DFT results

formula, space group, functional, volume [Å³/atom], expt.
LuFe4Al8, I4/mmm, r2SCAN, 14.4, volume 14.77 Å³/atom (diffraction)
LuMgNi₂P₂ (lutetium magnesium nickel phosphide), "P6₃/mmc, No. 194", r2SCAN, 15.1, -
Rb₃Cr₄O₁₂ (rubidium chromium oxide), "R3, No. 146", r2SCAN+U, 16.4, -
LiNdS₂ (lithium neodymium sulfide), "Cm, No. 8", r2SCAN, 22.9, -
LaIr₂P₂ (lanthanum iridium phosphide), "C2, No. 5", PBE, 18.9, -
TiMnNi₂Ga₂ intermetallic, "P6₃/mmc, No. 194", r2SCAN, 13.2, -
U4FeSi3, Pm, r2SCAN, 21.1, -
CsCr6O12, I4/m, r2SCAN+U, 11.4, -
KBiF₄ (potassium bismuth fluoride), "P2₁, No. 4", PBE0, 16.8, -
Pb₅Mn₂O₉ (lead manganese oxide), "Cm, No. 8", r2SCAN+U, 15.8, -
Br, "I4₁/amd, No. 141", r2SCAN+D3, 28.5, "Br (Cmce): volume 32.25 Å³/atom (80 K, diffraction)"
HgCd₂F₆ (mercury cadmium fluoride), "I4/mmm, No. 139", r2SCAN, 13.4, -
Yb3O4Br, Cmcm, r2SCAN+rVV10, 16.2, -
SbAs, "P2₁3, No. 198", r2SCAN+rVV10, 28.1, SbAs (R-3m): volume 25.35 Å³/atom (diffraction)
Rb₂TcOF₄, "Cmc2₁, No. 36", r2SCAN, 20.1, -
BaMn3NiP3, P4/nmm, r2SCAN, 18.1, -
RbCrCl₃ (rubidium chromium chloride), "C2/c, No. 15", r2SCAN, 26.9, -
alpha-MgSO₄, -, HSE06, 12.2, "volume 11.03 Å³/atom (300 K, diffraction)"
MgZrPt₂Sb₂ (magnesium zirconium platinum antimonide), "P4̄m2, No. 115", optB86b-vdW, 21.5, -
Cs₂TiS₃ (cesium titanium sulfide), "Cmcm, No. 63", PBEsol, 30.0, -
Li₅CuSe₃ (lithium copper selenide), "P3m1, No. 156", HSE06, 17.3, -
ordered Ba₀.₅Ca₀.₅CO₃, "C2, No. 5", r2SCAN, 14.2, Ba0.5Ca0.5CO3 (P21): volume 13.45 Å³/atom (diffraction)
NbCrAs, Pnma, PBE, 15.0, -
Li3Co2Ga4, P-3m1, r2SCAN, 12.7, -
SrGa₃Te₄ (strontium gallium telluride), "R3̄m, No. 166", r2SCAN+rVV10, 33.3, -
Rb₂US₄ (rubidium uranium sulfide), "I4/mmm, No. 139", r2SCAN+rVV10, 31.0, -
MoAl₃ intermetallic, "Immm, No. 71", r2SCAN, 15.0, MoAl3 (Cm): volume 15.11 Å³/atom (diffraction)
AgCSO₃F₃, "R3̄, No. 148", r2SCAN+D4, 14.1, "volume 14.78 Å³/atom (100 K, diffraction)"
Lu₂ZnHfO₆ (lutetium zinc hafnium oxide), "Cmc2₁, No. 36", r2SCANh, 11.9, -
VP2O7, P21/c, PBE+U, 11.0, VP2O7 (P21): volume 12.38 Å³/atom (diffraction)
Ba₂ThS₆ (barium thorium sulfide), "P4₂/nmc, No. 137", PBE, 27.5, "volume 26.68 Å³/atom (100 K, diffraction)"
SmZnBi₃ intermetallic, "Pm3̄m, No. 221", r2SCAN+rVV10, 30.5, -